Calculated properties

Au3 Mg1 Pd3 (#176), substitutional silver impurity at the palladium site, 1-in-12 replacement by DFT-r2SCAN => lattice constant a 7.488 Å, lattice constant c 4.721 Å, mean distance from the doped site to its 12 nearest neighbours 2.863 Å, change in volume per atom 0.589 %
Mg1 Pd1 Sr1 Zn1 (#160) by DFT-r2SCAN => lattice constant a 4.571 Å, lattice constant c 16.23 Å
LuPtAs (P63/mmc), Au substituting for Pt, 1 in 12 by DFT-r2SCAN => lattice constant a 4.235 Å, lattice constant c 14.97 Å, mean distance from the doped site to its 3 nearest neighbours 2.549 Å, change in volume per atom 0.379 %
hexagonal Ni3Sn, substitutional tantalum impurity at the nickel site, 1-in-18 replacement by DFT-r2SCAN => lattice constant a 5.320 Å, lattice constant c 4.255 Å, mean distance from the doped site to its 12 nearest neighbours 2.677 Å, change in volume per atom 3.382 %
C1 Ga2 Mo2 (#194), substitutional oxygen impurity at the carbon site, x_O = 12.5% by DFT-r2SCAN => lattice constant a 3.000 Å, lattice constant c 18.29 Å, mean distance from the doped site to its 6 nearest neighbours 2.210 Å, change in volume per atom -1.135 %
Ba1 O6 Sr1 W1 Zn1 (#216) by DFT-r2SCAN => lattice constant a 8.039 Å
M-YTaO4 (#15), substitutional rhenium impurity at the tantalum site, 1-in-4 replacement by DFT-HSE06 => lattice constant a 6.931 Å, lattice constant b 10.95 Å, lattice constant c 5.034 Å, mean distance from the doped site to its 4 nearest neighbours 1.885 Å, change in volume per atom -0.447 %
As5 Ga8 Sb3 (#81) by DFT-r2SCAN => lattice constant a 5.852 Å, lattice constant c 11.64 Å
Cu2CdO4 (I41/a), S substituting for O, 1 in 16 by DFT-r2SCAN => lattice constant a 5.733 Å, lattice constant c 9.477 Å, mean distance from the doped site to its 2 nearest neighbours 2.116 Å, change in volume per atom 4.342 %
Co1 Ni2 Zn1 (#123) by DFT-r2SCAN => lattice constant a 2.535 Å, lattice constant c 6.929 Å, density 9.015 g/cm³, mean distance to the nearest neighbour 2.472 Å, shortest distance between two atoms 2.451 Å
Al1 Ga1 Sc1, (001)-cut slab, ≈8-Å-thick layer, indices in the ordered crystal's lattice basis by DFT-PBEsol => lattice constant a 4.052 Å, lattice constant b 6.600 Å, mean distance to the nearest neighbour 2.643 Å, height between the outermost atoms 6.612 Å
MoAl5 (R-3c), Ag substituting for Mo, 12.5% Ag by DFT-r2SCAN => lattice constant a 4.900 Å, lattice constant c 26.45 Å, mean distance from the doped site to its 12 nearest neighbours 2.837 Å, change in volume per atom 0.822 %
Fe2 Si1 (#123), substitutional cobalt impurity at the iron site (next to 12 Fe and 2 Si), 1-in-16 replacement by DFT-PBEsol => lattice constant a 2.760 Å, lattice constant c 8.205 Å, mean distance from the doped site to its 14 nearest neighbours 2.557 Å, change in volume per atom -0.157 %
SrBi2O6 (P-31m) by DFT-r2SCAN => lattice constant a 5.586 Å, lattice constant c 5.368 Å, density 6.888 g/cm³, mean distance to the nearest neighbour 2.168 Å, shortest distance between two atoms 2.118 Å [observed: a = 5.541, c = 5.34 Å (diffraction)]
C1 V2 (#164), substitutional bismuth impurity at the vanadium site, x_Bi = 8.33% by DFT-r2SCAN => lattice constant a 2.894 Å, lattice constant c 4.879 Å, mean distance from the doped site to its 3 nearest neighbours 2.705 Å, change in volume per atom 9.647 %
Ca5 S6 Sr1 (#12) by DFT-r2SCAN => lattice constant a 7.052 Å, lattice constant b 12.21 Å, lattice constant c 7.050 Å